[MS1] AlGa2In2N5 [C2]: hole conductivity effective mass (directional harmonic mean) = 0.337 m0
[r²SCAN] RuMnNbTi [F-43m]: cell volume per atom = 14 Å3/atom
[GGA-PBEsol] AgBSe2 [I-42d]: computed E_g (direct) = 1.634 eV
[r²SCAN] ZnPd6La2 [P-3m1]: N(E) within ~0.2 eV of E_F = 0.244 states/eV per atom
[r²SCAN] CrPd14Te [P4/mmm], neutral Pd vacancy (site 4 of 5), 32-atom cell: mean outward relaxation of the nearest neighbours around the defect = -0.054 angstrom, maximum displacement of a host atom from its unrelaxed position = 0.096 angstrom
[BEEF-vdW] FeCo2Ga [Fm-3m], Ge substituting for Ga, 1 in 8: N(E) within ~0.4 eV of E_F = 0.453 states/eV per atom, spin polarisation in the vicinity of the Fermi level = -10.78 %, net spin magnetization integrated over the cell = 40.98 Bohr magnetons, maximum site-projected spin moment = 2.779 Bohr magnetons
[r2SCAN+rVV10] NiVGe [P21/m], (010) facet, 10.1 Å thick: N(E) within ~0.2 eV of E_F = 0.742 states/eV per atom
[GGA-PBEsol] Ga2Au [Fm-3m], (111) facet, 14.0 Å thick: N(E) within ~0.2 eV of E_F = 0.380 states/eV per atom
[OFR2] Nb2Ba3LiO9 [P-3m1]: N(E) within ~0.4 eV of E_F = 0.660 states/eV per atom
[OFR2] CdCu2GeSe2Te2 [Fmm2]: N(E) within ~0.4 eV of E_F = 0.136 states/eV per atom
[r²SCAN] Cu2HgI4 (copper mercury iodide) [P-42m], neutral Hg antisite on the I site (Hg_{I}), cell size N_atoms = 28: mean outward relaxation of the nearest neighbours around the defect = 0.084 angstrom, maximum displacement of a host atom from its unrelaxed position = 0.645 angstrom
[HSE06] BiUTe [P4/nmm], (100) facet, 8.7 Å thick (remark: doubtful: it includes the strain energy of another functional's geometry): specific surface energy = 0.7 J/m²
[LDA] ε-indium monoselenide [P-6m2], Ir substitutional on In (Ir_{In}) (site 2 of 2), substituted fraction x = 1/16 (remark: doubtful: it includes the strain energy of another functional's geometry): ΔE_sub = 2.6 eV
[r2SCAN-L] Rh2LaSi2 [I4/mmm] (remark: doubtful: it includes the strain energy of another functional's geometry): heat of formation = -1.0 eV atom⁻¹
[LDA] WMoSeTe3 [P3m1], Fe substituting for Mo (site 1 of 2), 1 in 6 (remark: doubtful: the moment doesn't fit the electron count, so bands are partly filled on this k-mesh): net spin magnetization integrated over the cell = 1.817 Bohr magnetons, maximum site-projected spin moment = 1.607 Bohr magnetons
[r2SCAN+D3(BJ)] WMo2SSe5 [Cm]: cell volume per atom = 20 Å3/atom
[WC] Zr4IrGa [I422], (100) surface, 16.5 Å film: N(E) within ~0.2 eV of E_F = 1.066 states/eV per atom
[rVV10] Nb4TiTaGe4 [P4/m] (remark: doubtful: it includes the strain energy of another functional's geometry): formation energy referenced to the P4/mbm phases of TiNb2Ge2 and TaNb2Ge2 = -3.624 meV per atom
[GGA-PBEsol] WNa3O3F3 [R3]: cell volume per atom = 13 Å3/atom
[r²SCAN] Ni3In [P63/mmc]: crystal density = 9.495 g/cm3, nearest-neighbor distance averaged over all atoms = 2.520 angstrom, unit-cell parameter a = 5.297 angstrom, unit cell dimension c = 4.188 angstrom, mean Ni–neighbor distance (12 nearest neighbors) = 2.612 angstrom; vs expt.: a = 5.332, c = 4.234 Å
[PET-OMat-S (machine-learned potential)] Ga2CuPd3 [P4/mmm]: cell volume per atom = 15 Å3/atom
[PBE0] Cs2PtF6 (cesium hexafluoroplatinate(IV)) [P-3m1]: computed width of the largest electronic gap close to E_F = 5.628 eV, computed energy of the lowest unoccupied state relative to the highest occupied state = 5.628 eV
[GW (G0W0@r2SCAN)] LiC2HO2 [P-1], As substitutional on O (As_{O}) (site 2 of 2), substituted fraction x = 1/16: computed width of the largest electronic gap close to E_F = 3.433 eV, computed energy of the lowest unoccupied state relative to the highest occupied state = 3.433 eV
[GGA-PBEsol] LaCa3Ge2 [Pmc21], (110) facet, 8.5 Å thick: E_vac − E_CBM = 3.2 eV